Relaxed structures from a DFT study of Na on Sb's site in Sb2S3 (Pnma)

They can include metastable forms and reference structures, such as a clean host or a free molecule. Learned potentials proposed many of the starting structures, and made any amorphous part.

A periodic cell (NaS36Sb23, charge -1, net moment 1 μB), relaxed in HSE06:
60
Lattice="0 0 -11.2231 0 -11.4668 0 -11.522 0 0" pbc="T T T"
Sb -5.776 -6.986 -10.482
Sb -1.869 -6.903 -10.351
Sb -9.702 -6.893 -10.348
S -9.619 -1.43 -10.177
S -1.946 -1.432 -10.175
S -5.78 -1.446 -10.145
S -9.624 -9.175 -9.513
S -5.775 -9.209 -9.538
S -1.928 -9.185 -9.506
Sb -0.017 -2.511 -8.957
Sb -7.697 -2.528 -8.91
Sb -3.863 -2.533 -8.913
S -0.026 -6.268 -8.751
S -7.72 -6.275 -8.711
S -3.834 -6.276 -8.713
S -7.711 -0.556 -7.378
S -3.827 -0.561 -7.378
S -0.006 -0.557 -7.377
Na -0.014 -8.594 -7.155
Sb -7.691 -8.219 -7.058
Sb -3.853 -8.221 -7.049
S -5.766 -3.42 -6.667
S -9.609 -3.444 -6.611
S -1.908 -3.446 -6.611
S -5.772 -7.11 -5.896
S -9.44 -7.179 -5.785
S -2.109 -7.164 -5.788
Sb -9.603 -1.193 -5.644
Sb -5.773 -1.215 -5.641
Sb -1.944 -1.195 -5.646
Sb -11.509 -4.561 -4.9
Sb -7.698 -4.578 -4.883
Sb -3.801 -4.581 -4.879
S -0.002 -10.01 -4.613
S -3.856 -10.056 -4.545
S -7.682 -10.048 -4.546
S -11.519 -2.323 -3.905
S -7.666 -2.3 -3.917
S -3.853 -2.3 -3.919
Sb -9.589 -8.879 -3.429
Sb -1.933 -8.892 -3.43
Sb -5.767 -8.982 -3.204
S -5.749 -5.192 -3.128
S -9.58 -5.148 -3.142
S -1.921 -5.147 -3.143
S -9.625 -10.865 -1.8
S -1.927 -10.866 -1.792
S -5.777 -10.968 -1.749
Sb -5.737 -3.214 -1.628
Sb -9.565 -3.147 -1.635
Sb -1.911 -3.145 -1.637
S -7.661 -8.028 -1.054
S -3.887 -8.026 -1.032
S -0.019 -7.962 -1.013
S -11.497 -4.204 -0.405
S -7.664 -4.249 -0.362
S -3.802 -4.249 -0.36
Sb -0.019 -10.23 -0.089
Sb -7.743 -10.254 -0.033
Sb -3.821 -10.256 -0.011

A periodic cell (NaS36Sb23, charge -2), relaxed in HSE06:
60
Lattice="0 0 -11.2231 0 -11.4668 0 -11.522 0 0" pbc="T T T"
Sb -5.754 -6.969 -10.502
Sb -9.683 -6.87 -10.377
Sb -1.827 -6.868 -10.383
S -1.947 -1.452 -10.158
S -9.622 -1.45 -10.162
S -5.783 -1.462 -10.126
S -5.765 -9.197 -9.55
S -9.613 -9.157 -9.519
S -1.918 -9.157 -9.517
Sb -3.867 -2.553 -8.898
Sb -7.699 -2.549 -8.897
Sb -0.02 -2.537 -8.946
S -0.004 -6.247 -8.778
S -7.688 -6.259 -8.726
S -3.84 -6.256 -8.737
S -7.715 -0.571 -7.369
S -3.83 -0.575 -7.368
S -0.009 -0.576 -7.371
Na -11.519 -8.505 -7.12
Sb -7.676 -8.166 -7.066
Sb -3.834 -8.161 -7.071
S -5.769 -3.429 -6.658
S -9.611 -3.456 -6.597
S -1.911 -3.457 -6.597
S -5.752 -7.107 -5.871
S -9.401 -7.149 -5.756
S -2.111 -7.138 -5.762
Sb -9.601 -1.197 -5.631
Sb -5.773 -1.224 -5.626
Sb -1.944 -1.198 -5.635
Sb -11.513 -4.574 -4.892
Sb -7.71 -4.604 -4.876
Sb -3.799 -4.606 -4.872
S -0.011 -10.019 -4.626
S -7.7 -10.074 -4.541
S -3.854 -10.075 -4.544
S -7.672 -2.31 -3.913
S -3.856 -2.31 -3.915
S -0.002 -2.33 -3.9
Sb -9.603 -8.92 -3.394
Sb -1.951 -8.93 -3.394
Sb -5.78 -9.013 -3.185
S -5.753 -5.199 -3.111
S -9.586 -5.149 -3.127
S -1.924 -5.149 -3.128
S -9.628 -10.907 -1.781
S -1.912 -10.91 -1.775
S -5.77 -11.007 -1.741
Sb -5.743 -3.21 -1.627
Sb -9.567 -3.141 -1.626
Sb -1.919 -3.138 -1.627
S -7.651 -8.067 -1.07
S -3.887 -8.063 -1.067
S -0.004 -7.986 -1.008
S -11.505 -4.2 -0.398
S -7.67 -4.246 -0.357
S -3.812 -4.243 -0.355
Sb -0.01 -10.228 -0.057
Sb -7.733 -10.261 -0.025
Sb -3.811 -10.256 -0.013

A periodic cell (NaS36Sb23, charge -1, net moment 1 μB), relaxed in HSE06:
60
Lattice="0 0 -11.2231 0 -11.4668 0 -11.522 0 0" pbc="T T T"
Sb -5.744 -7.021 -10.541
Sb -1.82 -6.824 -10.368
Sb -9.664 -6.823 -10.346
S -9.644 -1.437 -10.157
S -5.799 -1.47 -10.124
S -1.96 -1.455 -10.148
S -9.689 -9.185 -9.59
S -1.823 -9.186 -9.596
S -5.76 -9.236 -9.539
Sb -3.878 -2.557 -8.889
Sb -7.72 -2.543 -8.897
Sb -0.031 -2.535 -8.939
S 0.001 -6.252 -8.754
S -7.721 -6.326 -8.691
S -3.794 -6.339 -8.706
S -7.731 -0.571 -7.36
S -3.843 -0.579 -7.36
S -0.021 -0.578 -7.358
Na -11.511 -8.593 -7.193
Sb -7.669 -8.255 -7.069
Sb -3.84 -8.253 -7.067
S -9.623 -3.46 -6.583
S -1.924 -3.46 -6.588
S -5.784 -3.431 -6.649
S -5.75 -7.174 -5.902
S -9.409 -7.219 -5.753
S -2.097 -7.208 -5.759
Sb -9.617 -1.2 -5.627
Sb -5.787 -1.225 -5.626
Sb -1.956 -1.203 -5.626
Sb -7.708 -4.578 -4.856
Sb 0.001 -4.554 -4.876
Sb -3.817 -4.584 -4.85
S -0.007 -9.984 -4.653
S -7.714 -10.082 -4.505
S -3.826 -10.101 -4.499
S -7.678 -2.304 -3.896
S -3.875 -2.304 -3.903
S -0.017 -2.322 -3.878
Sb -9.602 -8.79 -3.538
Sb -1.94 -8.8 -3.545
Sb -5.773 -8.998 -3.142
S -5.764 -5.21 -3.099
S -9.594 -5.147 -3.118
S -1.942 -5.145 -3.116
S -9.667 -10.858 -1.778
S -1.841 -10.86 -1.753
S -5.767 -11.019 -1.738
Sb -5.757 -3.228 -1.595
Sb -9.579 -3.144 -1.604
Sb -1.937 -3.143 -1.599
S -7.62 -8.065 -1.053
S -11.517 -7.793 -1.106
S -3.9 -8.066 -1.046
S -11.519 -4.199 -0.377
S -7.686 -4.262 -0.333
S -3.824 -4.263 -0.328
Sb -11.505 -10.015 -0.236
Sb -7.722 -10.282 -0.038
Sb -3.784 -10.274 -0.01

A periodic cell (NaS36Sb23, charge +2), relaxed in DD-RSH-CAM:
60
Lattice="0 0 -11.2231 0 -11.4668 0 -11.522 0 0" pbc="T T T"
Sb -9.466 -6.729 -10.743
Sb -1.916 -6.89 -10.51
Sb -5.625 -6.77 -10.378
S -9.583 -1.405 -10.109
S -5.754 -1.411 -10.12
S -1.901 -1.382 -10.115
S -1.879 -9.176 -9.57
S -5.835 -9.002 -9.278
S -9.702 -8.861 -9.331
Sb -11.488 -2.519 -8.921
Sb -3.829 -2.469 -8.868
S -11.42 -6.182 -8.773
S -7.676 -6.084 -8.75
Sb -7.663 -2.492 -8.848
S -3.708 -6.211 -8.679
S -10.618 -7.773 -7.797
Sb -7.457 -8.191 -7.52
S -11.478 -0.628 -7.27
S -7.635 -0.512 -7.298
S -3.79 -0.548 -7.275
Sb -3.791 -8.173 -7.076
Na -0.918 -9.598 -6.991
S -9.549 -3.425 -6.569
S -1.878 -3.504 -6.524
S -5.718 -3.434 -6.546
S -5.728 -7.163 -5.956
S -1.973 -7.224 -5.745
Sb -9.526 -1.198 -5.575
Sb -5.719 -1.181 -5.592
Sb -1.885 -1.296 -5.487
Sb -11.467 -4.576 -4.806
Sb -3.749 -4.584 -4.817
Sb -7.58 -4.531 -4.821
S -7.714 -9.906 -4.603
S -3.877 -10.034 -4.499
S -0.055 -10.025 -4.405
S -11.48 -2.344 -3.82
S -7.637 -2.312 -3.822
S -3.794 -2.337 -3.794
Sb -1.978 -8.668 -3.534
Sb -5.809 -8.851 -3.426
Sb -9.612 -8.946 -3.198
S -9.543 -5.22 -3.063
S -5.73 -5.218 -3.073
S -1.849 -5.2 -3.072
S -9.525 -10.964 -1.804
S -5.777 -10.87 -1.793
S -1.967 -10.837 -1.704
Sb -9.541 -3.226 -1.56
Sb -5.699 -3.234 -1.57
Sb -1.871 -3.203 -1.559
S -11.448 -7.988 -1.002
S -7.682 -7.99 -0.942
S -3.902 -7.976 -0.854
S -11.461 -4.262 -0.255
S -7.637 -4.267 -0.262
S -3.784 -4.282 -0.278
Sb -7.629 -10.349 -0.21
Sb -3.751 -10.296 -0.03
Sb -0.138 -10.253 -0.032

A periodic cell (NaS36Sb23, charge +1, net moment 1 μB), relaxed in DD-RSH-CAM:
60
Lattice="0 0 -11.2231 0 -11.4668 0 -11.522 0 0" pbc="T T T"
Sb -3.814 -10.273 -11.182
Sb -9.44 -7.054 -10.599
Sb -2.02 -7.003 -10.467
Sb -5.779 -6.867 -10.45
S -9.614 -1.434 -10.152
S -5.786 -1.436 -10.153
S -1.946 -1.42 -10.155
S -9.656 -9.224 -9.54
S -5.729 -9.156 -9.535
S -1.899 -9.214 -9.461
Sb -7.689 -2.516 -8.879
Sb -3.858 -2.493 -8.878
Sb -0.027 -2.478 -8.906
S -7.685 -6.327 -8.757
S -3.91 -6.268 -8.787
S -0.809 -6.287 -7.806
Sb -3.919 -8.348 -7.391
Na -11.348 -9.054 -7.262
S -7.695 -0.56 -7.332
S -11.518 -0.542 -7.318
S -3.851 -0.52 -7.338
Sb -7.66 -8.3 -7.125
S -9.601 -3.444 -6.572
S -5.748 -3.434 -6.597
S -1.921 -3.384 -6.587
S -1.844 -7.029 -6.303
S -5.695 -7.19 -6
S -9.447 -7.282 -5.869
Sb -9.592 -1.214 -5.559
Sb -5.784 -1.193 -5.612
Sb -1.948 -1.163 -5.584
Sb -7.706 -4.564 -4.862
Sb -11.505 -4.532 -4.825
Sb -3.842 -4.525 -4.845
S -11.513 -9.965 -4.576
S -7.624 -10.044 -4.6
S -3.802 -9.889 -4.621
S -7.681 -2.312 -3.865
S -3.84 -2.293 -3.863
S -0.004 -2.291 -3.85
Sb -9.563 -8.754 -3.592
Sb -5.721 -8.849 -3.482
Sb -1.831 -8.938 -3.143
S -9.6 -5.181 -3.108
S -5.737 -5.201 -3.125
S -1.914 -5.201 -3.107
S -1.945 -10.96 -1.792
S -9.536 -10.882 -1.849
S -5.739 -10.764 -1.78
Sb -5.738 -3.249 -1.571
Sb -9.595 -3.2 -1.548
Sb -1.897 -3.238 -1.549
S -0.009 -8.071 -1.094
S -7.743 -7.976 -0.954
S -3.731 -7.981 -0.935
S -11.498 -4.289 -0.293
S -7.671 -4.306 -0.308
S -3.812 -4.31 -0.29
Sb -7.699 -10.36 -0.152
Sb -11.403 -10.324 -0.134

A periodic cell (NaS36Sb23), relaxed in DD-RSH-CAM:
60
Lattice="0 0 -11.2231 0 -11.4668 0 -11.522 0 0" pbc="T T T"
Sb -3.856 -10.237 -11.173
Sb -9.484 -7.103 -10.482
Sb -5.788 -6.913 -10.515
Sb -1.971 -6.898 -10.318
S -1.939 -1.431 -10.156
S -9.617 -1.453 -10.147
S -5.793 -1.435 -10.148
S -5.729 -9.175 -9.56
S -9.655 -9.284 -9.471
S -1.961 -9.194 -9.484
Sb -7.693 -2.525 -8.876
Sb -3.861 -2.484 -8.875
Sb -0.035 -2.5 -8.889
S -7.648 -6.336 -8.759
S -3.958 -6.232 -8.81
S -0.709 -6.238 -8.129
Sb -3.824 -8.236 -7.323
S -7.695 -0.555 -7.341
S -3.847 -0.51 -7.342
S -0.005 -0.532 -7.327
Na -11.348 -8.907 -7.221
Sb -7.602 -8.268 -7.063
S -9.602 -3.43 -6.589
S -5.752 -3.415 -6.606
S -1.927 -3.374 -6.587
S -1.719 -6.996 -6.473
S -5.659 -7.117 -5.956
S -9.386 -7.243 -5.822
Sb -9.596 -1.2 -5.57
Sb -5.788 -1.18 -5.612
Sb -1.934 -1.148 -5.587
Sb -7.726 -4.57 -4.86
Sb -3.86 -4.516 -4.867
Sb -0.01 -4.54 -4.868
S -11.496 -9.981 -4.576
S -7.627 -10.049 -4.598
S -3.805 -9.87 -4.58
S -7.687 -2.302 -3.874
S -3.849 -2.286 -3.856
S -0.007 -2.297 -3.879
Sb -9.567 -8.808 -3.542
Sb -5.723 -8.884 -3.375
Sb -1.832 -8.932 -3.123
S -9.61 -5.175 -3.125
S -5.753 -5.186 -3.125
S -1.909 -5.204 -3.141
S -1.918 -10.964 -1.793
S -9.562 -10.912 -1.823
S -5.815 -10.829 -1.773
Sb -9.593 -3.203 -1.555
Sb -5.747 -3.225 -1.592
Sb -1.893 -3.246 -1.569
S -11.517 -8.072 -1.061
S -3.793 -8.029 -1.025
S -7.811 -7.994 -0.913
S -11.496 -4.303 -0.303
S -7.674 -4.297 -0.319
S -3.819 -4.294 -0.324
Sb -7.74 -10.374 -0.1
Sb -11.457 -10.321 -0.123

A periodic cell (NaS36Sb23, charge -1, net moment 1 μB), relaxed in DD-RSH-CAM:
60
Lattice="0 0 -11.2231 0 -11.4668 0 -11.522 0 0" pbc="T T T"
Sb -5.776 -6.982 -10.484
Sb -9.701 -6.89 -10.351
Sb -1.87 -6.902 -10.353
S -9.619 -1.428 -10.181
S -1.947 -1.43 -10.178
S -5.782 -1.445 -10.149
S -9.625 -9.176 -9.513
S -5.775 -9.209 -9.536
S -1.927 -9.186 -9.504
Sb -0.018 -2.514 -8.959
Sb -7.698 -2.532 -8.912
Sb -3.864 -2.537 -8.915
S -7.721 -6.272 -8.709
S -3.834 -6.273 -8.711
S -0.027 -6.27 -8.747
S -7.711 -0.554 -7.38
S -3.827 -0.56 -7.38
S -0.007 -0.554 -7.379
Na -0.013 -8.592 -7.154
Sb -7.693 -8.221 -7.057
Sb -3.852 -8.223 -7.049
S -5.766 -3.422 -6.668
S -9.609 -3.446 -6.612
S -1.908 -3.448 -6.612
S -5.772 -7.111 -5.891
S -9.445 -7.178 -5.782
S -2.104 -7.163 -5.785
Sb -9.603 -1.191 -5.643
Sb -5.773 -1.212 -5.641
Sb -1.943 -1.192 -5.646
Sb -11.508 -4.563 -4.901
Sb -7.698 -4.58 -4.884
Sb -3.8 -4.583 -4.881
S -0.002 -10.011 -4.62
S -3.856 -10.057 -4.549
S -7.682 -10.049 -4.549
S -11.519 -2.321 -3.903
S -7.666 -2.298 -3.915
S -3.853 -2.297 -3.918
Sb -9.591 -8.878 -3.431
Sb -1.932 -8.891 -3.432
Sb -5.767 -8.98 -3.202
S -5.748 -5.194 -3.126
S -9.58 -5.149 -3.14
S -1.919 -5.149 -3.142
S -9.625 -10.867 -1.801
S -1.927 -10.869 -1.792
S -5.778 -10.972 -1.749
Sb -5.736 -3.213 -1.627
Sb -9.564 -3.143 -1.635
Sb -1.91 -3.141 -1.636
S -7.662 -8.028 -1.055
S -3.887 -8.026 -1.032
S -0.019 -7.961 -1.013
S -7.663 -4.251 -0.359
S -3.8 -4.251 -0.357
S -11.496 -4.204 -0.402
Sb -0.019 -10.231 -0.085
Sb -7.743 -10.257 -0.031
Sb -3.822 -10.26 -0.009

A periodic cell (NaS36Sb23, charge -2), relaxed in DD-RSH-CAM:
60
Lattice="0 0 -11.2231 0 -11.4668 0 -11.522 0 0" pbc="T T T"
Sb -5.754 -6.967 -10.504
Sb -9.682 -6.869 -10.379
Sb -1.828 -6.867 -10.385
S -9.622 -1.447 -10.166
S -1.949 -1.449 -10.162
S -5.784 -1.459 -10.13
S -9.614 -9.159 -9.518
S -5.765 -9.197 -9.548
S -1.918 -9.159 -9.515
Sb -7.699 -2.552 -8.899
Sb -3.868 -2.557 -8.9
Sb -0.021 -2.54 -8.949
S -0.005 -6.249 -8.775
S -7.689 -6.257 -8.723
S -3.839 -6.253 -8.735
S -7.715 -0.569 -7.371
S -3.83 -0.574 -7.371
S -0.009 -0.573 -7.373
Na -11.518 -8.503 -7.12
Sb -7.676 -8.169 -7.066
Sb -3.832 -8.164 -7.07
S -5.769 -3.431 -6.66
S -9.611 -3.458 -6.599
S -1.91 -3.459 -6.599
S -5.751 -7.108 -5.868
S -9.405 -7.149 -5.754
S -2.106 -7.138 -5.76
Sb -9.601 -1.194 -5.631
Sb -5.773 -1.222 -5.626
Sb -1.944 -1.195 -5.634
Sb -11.513 -4.575 -4.893
Sb -7.71 -4.605 -4.877
Sb -3.799 -4.607 -4.872
S -0.011 -10.019 -4.633
S -7.7 -10.074 -4.545
S -3.855 -10.075 -4.548
S -7.672 -2.308 -3.911
S -3.857 -2.307 -3.913
S -0.002 -2.327 -3.899
Sb -9.604 -8.918 -3.397
Sb -1.95 -8.928 -3.396
Sb -5.78 -9.01 -3.184
S -9.586 -5.151 -3.125
S -5.752 -5.202 -3.109
S -1.923 -5.151 -3.126
S -9.628 -10.909 -1.782
S -1.912 -10.912 -1.776
S -5.77 -11.009 -1.741
Sb -5.742 -3.209 -1.625
Sb -9.566 -3.138 -1.624
Sb -1.918 -3.136 -1.625
S -7.652 -8.065 -1.07
S -3.886 -8.062 -1.066
S -0.004 -7.984 -1.008
S -11.504 -4.202 -0.394
S -7.67 -4.25 -0.353
S -3.811 -4.246 -0.351
Sb -0.01 -10.23 -0.054
Sb -7.732 -10.264 -0.023
Sb -3.811 -10.259 -0.012

A periodic cell (NaS36Sb23, charge -1, net moment 1 μB), relaxed in DD-RSH-CAM:
60
Lattice="0 0 -11.2231 0 -11.4668 0 -11.522 0 0" pbc="T T T"
Sb -5.743 -7.019 -10.54
Sb -1.82 -6.825 -10.371
Sb -9.664 -6.824 -10.348
S -1.961 -1.452 -10.152
S -9.645 -1.434 -10.162
S -5.8 -1.469 -10.128
S -9.686 -9.185 -9.584
S -1.825 -9.187 -9.591
S -5.763 -9.238 -9.536
Sb -3.879 -2.56 -8.89
Sb -7.721 -2.546 -8.899
Sb -0.033 -2.538 -8.942
S 0 -6.254 -8.751
S -7.721 -6.322 -8.689
S -3.792 -6.332 -8.704
S -7.731 -0.57 -7.362
S -3.844 -0.577 -7.362
S -0.021 -0.575 -7.361
Na -11.511 -8.591 -7.193
Sb -7.67 -8.256 -7.068
Sb -3.839 -8.253 -7.068
S -5.785 -3.433 -6.651
S -9.624 -3.462 -6.585
S -1.924 -3.462 -6.59
S -5.749 -7.172 -5.899
S -9.415 -7.218 -5.754
S -2.092 -7.207 -5.76
Sb -9.617 -1.198 -5.626
Sb -5.787 -1.222 -5.626
Sb -1.956 -1.2 -5.626
Sb -7.709 -4.58 -4.857
Sb -3.817 -4.586 -4.851
Sb 0 -4.556 -4.877
S -0.006 -9.986 -4.661
S -7.714 -10.082 -4.508
S -3.825 -10.102 -4.503
S -7.678 -2.301 -3.895
S -3.875 -2.301 -3.902
S -0.017 -2.32 -3.878
Sb -9.604 -8.789 -3.539
Sb -1.937 -8.8 -3.546
Sb -5.774 -8.995 -3.14
S -5.764 -5.212 -3.096
S -9.595 -5.149 -3.116
S -1.941 -5.147 -3.114
S -9.665 -10.86 -1.783
S -1.842 -10.861 -1.756
S -5.767 -11.021 -1.738
Sb -5.756 -3.225 -1.593
Sb -9.579 -3.141 -1.603
Sb -1.936 -3.139 -1.597
S -7.62 -8.063 -1.052
S -11.516 -7.797 -1.102
S -3.899 -8.064 -1.047
S -11.518 -4.201 -0.373
S -7.686 -4.264 -0.33
S -3.822 -4.264 -0.324
Sb -11.504 -10.024 -0.229
Sb -7.724 -10.284 -0.037
Sb -3.783 -10.276 -0.008

A periodic cell (NaS36Sb23, charge +1, net moment 1 μB), relaxed in HSE06:
60
Lattice="0 0 -11.2231 0 -11.4668 0 -11.522 0 0" pbc="T T T"
Sb -7.715 -10.269 -11.172
Sb -2.061 -7.057 -10.598
Sb -9.479 -7 -10.496
Sb -5.725 -6.87 -10.427
S -9.619 -1.416 -10.15
S -5.778 -1.437 -10.146
S -1.952 -1.428 -10.147
S -9.623 -9.195 -9.477
S -5.794 -9.157 -9.525
S -1.858 -9.222 -9.533
Sb -7.699 -2.488 -8.873
Sb -3.862 -2.511 -8.882
Sb -0.008 -2.474 -8.911
S -7.607 -6.263 -8.782
S -3.821 -6.329 -8.76
S -10.71 -6.277 -7.78
Sb -7.577 -8.336 -7.398
Na -0.166 -9.091 -7.265
S -3.849 -0.561 -7.334
S -7.689 -0.518 -7.339
S -0.017 -0.55 -7.315
Sb -3.838 -8.302 -7.13
S -9.606 -3.38 -6.585
S -5.776 -3.427 -6.593
S -1.92 -3.443 -6.572
S -9.653 -7.043 -6.3
S -5.793 -7.205 -6.007
S -2.051 -7.266 -5.877
Sb -9.584 -1.165 -5.581
Sb -5.759 -1.186 -5.615
Sb -1.949 -1.22 -5.561
Sb -3.807 -4.557 -4.862
Sb -7.667 -4.529 -4.843
Sb -0.008 -4.533 -4.821
S -3.926 -10.05 -4.609
S -0.024 -9.973 -4.57
S -7.743 -9.888 -4.621
S -7.69 -2.299 -3.864
S -3.853 -2.311 -3.867
S -0.004 -2.293 -3.85
Sb -1.984 -8.748 -3.631
Sb -5.82 -8.862 -3.485
Sb -9.709 -8.941 -3.149
S -9.598 -5.195 -3.104
S -5.777 -5.197 -3.124
S -1.911 -5.177 -3.11
S -9.571 -10.955 -1.793
S -1.988 -10.886 -1.843
S -5.785 -10.76 -1.769
Sb -5.755 -3.252 -1.565
Sb -9.595 -3.237 -1.549
Sb -1.907 -3.204 -1.545
S -11.508 -8.078 -1.075
S -7.791 -7.992 -0.945
S -3.77 -7.965 -0.944
S -11.51 -4.283 -0.299
S -7.668 -4.302 -0.291
S -3.818 -4.316 -0.313
Sb -3.822 -10.356 -0.159
Sb -0.127 -10.337 -0.139
